{"formula": "CdZnSn4O10", "sg": "Amm2", "case": "+1% biaxial strain in the (010) plane", "xc": "LDA", "calculated band gap [eV]": 0.78}
{"formula": "Zn2STe", "sg": "P3m1", "case": "-2.25% uniaxial strain along [1-100], other dimensions held", "lab value": "unstrained ZnS0.5Te0.5 (alloy): band gap 2.36 eV", "xc": "HSE06@PBE", "calculated band gap [eV]": 0.99}
{"formula": "thortveitite-type In2Si2O7", "case": "+2% biaxial strain in the (001) plane, other dimensions held", "xc": "PBE", "calculated band gap [eV]": 2.62}
{"formula": "HfPtSe4", "sg": "P2/m", "xc": "HSE06", "calculated band gap [eV]": 0.56}
{"formula": "Sr2Hf2O5Te", "sg": "I422", "xc": "r2SCAN", "calculated band gap [eV]": 2.17}
{"formula": "Pb2SSe", "case": "sheet, +2% biaxial strain in its plane", "xc": "HSE06", "calculated band gap [eV]": 1.95}
{"formula": "TiSi3O8", "sg": "P-4m2", "case": "Pmm2 order", "xc": "r2SCAN", "calculated band gap [eV]": 4.71}
{"formula": "WMoS2Se2", "sg": "P3m1", "case": "at 1 GPa", "lab value": "WMoS2Se2 (alloy, P63/mmc): optical gap 1.74 eV (nanostructure, UV-Vis absorbance)", "xc": "WC", "calculated band gap [eV]": 0.61}